monoclinic ScIn₃Se₄Te₂ (No. 8) / rev-vdW-DF2 / formation energy -0.67 eV per atom
orthorhombic Cu₂Co₂In₃Sn (No. 25) / r²SCAN / volume 17.1 Å³ per atom
monoclinic MnSn₂O₂Cl₂ (No. 12), parallel spins / HSE / net magnetic moment 0.71 μB per atom
Os4IrCoSi2 (P-4m2) / GGA-PBEsol / lowest optical phonon at the zone centre (negative if imaginary) 47.14 cm⁻¹
orthorhombic Mn₃CP (No. 63) / GGA-PBEsol / formation energy -0.34 eV per atom
hexagonal Ti₆HfAl (No. 187) / r²SCAN / density of states within about 0.2 eV of the Fermi level 0.812 states/eV per atom
hexagonal SrAuAs (No. 187), -2.4% equibiaxial strain in (0001) / PET-OMAD-S (machine-learned potential) / volume 23.6 Å³ per atom
Ti4SnSiC2 (P-6m2), +0.5% uniaxial strain along [11-20] / MACE-MPA-0 (machine-learned potential) / volume 14.0 Å³ per atom
monoclinic Y₅Nb₂O₁₂ (No. 12), +2% equibiaxial strain in (001) / vdW-DF-cx / density of states within about 0.4 eV of the Fermi level 0.093 states/eV per atom
monoclinic Ni₃Sn₄ (No. 12), -3.6% [100] uniaxial strain, lateral dimensions fixed / LDA (remark: doubtful: the average over energy may be far from the value at the Fermi level itself, and can even change the other way) / density of states within about 0.2 eV of the Fermi level 0.403 states/eV per atom
orthorhombic Cu₅Fe (No. 65) / r²SCAN+rVV10 / density of states within about 0.2 eV of the Fermi level 0.469 states/eV per atom / spin polarisation near the Fermi level -42.24 % / largest spin moment on one atom 3.101 μB
hexagonal Lu₃O₈ (No. 189), fixed U₃O₈ cell / r²SCAN / lowest optical phonon at the zone centre (negative if imaginary) -180.7 cm⁻¹
cubic PdIn (No. 221) / r²SCAN / bulk modulus 132 GPa
BS (P63mc) / HSE (remark: doubtful: it includes the strain energy of another functional's geometry) / formation energy 0.56 eV per atom
trigonal NiS₂ (No. 164) / LDA / density of states within about 0.2 eV of the Fermi level 0.442 states/eV per atom / mean Fermi velocity 4.171 10⁵ m/s
tetragonal AlVO₄ (No. 141) / HSE / formation energy -2.59 eV per atom
monoclinic ZnWO₄ / r²SCAN / volume 11.0 Å³ per atom [expt.: volume 11.03 Å³/atom (diffraction)]
cubic Co₇In (No. 225), P = 7.5 GPa / LDA / net magnetic moment 1.15 μB per atom
body-centered cubic W, -0.75% [111] uniaxial strain / GFN1-xTB (tight binding) / volume 17.0 Å³ per atom [expt.: unstrained W (Im-3m): volume 15.85 Å³/atom (diffraction)]
trigonal B₃Sb₂As (No. 156) / GGA-PBEsol / hole mass (harmonic mean over directions) 0.217 m_e
trigonal InScPt₂Ga₂ (No. 164), P = 5 GPa / MS-PBEl (remark: doubtful: the cell may not be fully relaxed) / density of states within about 0.2 eV of the Fermi level 0.406 states/eV per atom
tetragonal VHfS₄ (No. 82), AFM, alternating (110) planes / MS-B86bl (remark: doubtful: it includes the strain energy of another functional's geometry) / energy relative to the ferromagnetic start 17.18 meV per V atom
tetragonal Au₂Bi₂O₂SSe (No. 99), fixed Ag₂Bi₂O₂SSe cell / GW (G0W0 from r²SCAN) / calculated band gap 0.39 eV
La3Mn2O7 (I4/mmm) / CHGNet 0.3.0 (machine-learned potential) (remark: without LO-TO splitting) / highest zone-center phonon frequency 630 cm⁻¹